Computed values

MnAu3Cu4 (space group Pmma, #51) / BEEF-vdW / average DOS within approximately ±0.4 eV of the Fermi level: 0.382 states/eV per atom / degree of spin polarisation around EF: -23.82 % / maximum atom-resolved spin moment: 3.860 μB
Ra2MgSb2 (space group Ibam, #72) / hybrid DFT (HSE06) / computed widest band gap in the vicinity of the Fermi level: 1.282 eV / computed HOMO-LUMO energy gap ΔEHL: 1.282 eV
Zr2Pt2GaAl (space group P-6m2, #187), substitutional mercury on the gallium site (Hg_Ga), sublattice concentration 1/6 / r²SCAN+rVV10+SOC / average DOS within approximately ±0.4 eV of the Fermi level: 0.600 states/eV per atom
Ag2CdSiS4 (space group Pmn21), Ge substituting for Cd, 1 in 4 / hybrid DFT (HSE06) / computed widest band gap in the vicinity of the Fermi level: 2.320 eV / computed HOMO-LUMO energy gap ΔEHL: 2.320 eV; vs expt.: undoped Ag2CdSiS4 (Pmn21): band gap = 2.56 eV (powder, diffuse reflectance)
Sr3CaAu2O4Cl2 (space group Pm, #6) / DFT (r2SCAN) / formation energy referenced to the R-3m phases of Ca2AuO2Cl and Sr2AuO2Cl: 7.360 meV/atom
SrZnSi (space group P63/mmc, #194), neutral missing strontium atom (v_Sr), simulation box of 24 atoms / DFT (r2SCAN) / average DOS within approximately ±0.4 eV of the Fermi level: 0.387 states/eV per atom
orthorhombic SnSe (space group Pnma, #62), two-dimensional structure, number of layers: 3 / DFT (LDA) / computed band gap: 0.78 eV; vs expt.: SnSe (alpha phase monolayer, staggered black-phosphorus type, Pnma): band gap = 2.12 eV (monolayer, film, 4.2 K, scanning tunneling spectroscopy)
MgCuP(110) surface (space group F-43m, #216), 8.2 Å thick layer / hybrid DFT (HSE06) / computed direct band gap: 1.149 eV
HfZr3Au2(110) surface (space group P4mm, #99), 9.2 Å thick layer / DFT-PBEsol / average DOS within approximately ±0.2 eV of the Fermi level: 1.393 states/eV per atom
WMoS2Te2 (space group Pm), sheet, 1 layer / TM / EA: 3.69 eV
ScSeS(001) surface (space group C2/m, #12), 15.1 Å thick layer / DFT (r2SCAN) / ionization potential (IP): 5.37 eV
Sc3Si5 (space group P31m, #157), neutral missing silicon atom (v_Si) (6-fold site), simulation box of 24 atoms / DFT-PBEsol / average DOS within approximately ±0.4 eV of the Fermi level: 0.379 states/eV per atom
antiperovskite MgCo3C, substitutional copper on the magnesium site (Cu_Mg), 25% Cu doping / DFT-PBEsol / average DOS within approximately ±0.4 eV of the Fermi level: 1.070 states/eV per atom / degree of spin polarisation around EF: -33.00 % / net magnetic moment of the simulation cell (spin only): 4.999 μB / maximum atom-resolved spin moment: 0.448 μB
ZrPdSn (space group Pnma) / vdW-DF2 / computed band gap: 0.00 eV
Mg2AgInSe4(010) surface (space group Cm, #8), 10.6 Å thick layer / DFT-PBEsol / EA: 4.39 eV
H3GaNF3 (space group Aem2) / DFT (LDA) (remark: doubtful: it includes the strain energy of another functional's geometry) / formation enthalpy: -1.83 eV per atom
ScHf5N6 (space group C2/m), neutral Hf vacancy (site 3 of 3), 36-atom cell, from the pure elements / hybrid DFT (HSE06) (remark: doubtful: it includes the strain energy of another functional's geometry) / defect formation energy: 1.68 eV
NbMoSe4 (space group Cm, #8) / GFN1-xTB (tight binding) (remark: doubtful: it relaxed to a cell whose proportions differ from the given one's by over 8%) / average DOS within approximately ±0.4 eV of the Fermi level: 0.608 states/eV per atom
La2FeGe4 (space group Amm2, #38) / MACE-MPA-0 (machine-learned potential) / minimum optical phonon frequency ω_min at the Γ point (imaginary modes negative): 68.12 cm⁻¹
Pd2Au5Hg2 (space group C2/m, #12) / DFT (r2SCAN) / average distance between Hg and its 12 nearest neighbours: 2.946 Å
Rb2PdH2 (space group I4/mmm), (001) surface, 6.3 Å film / DFT (r2SCAN) / γ_surf: 0.11 J/m²
Ag2GeS2Te(100) surface (space group Imm2, #44), 6.2 Å thick layer / DFT-PBEsol / γ_surf: 0.33 J/m²
CaPdBi(100) surface (space group Pnma, #62), 14.8 Å thick layer / DFT-PBEsol / average DOS within approximately ±0.2 eV of the Fermi level: 0.434 states/eV per atom
Pd3PtSi8 (space group C2/m, #12) / hybrid DFT (HSE06) / computed band gap: 0.00 eV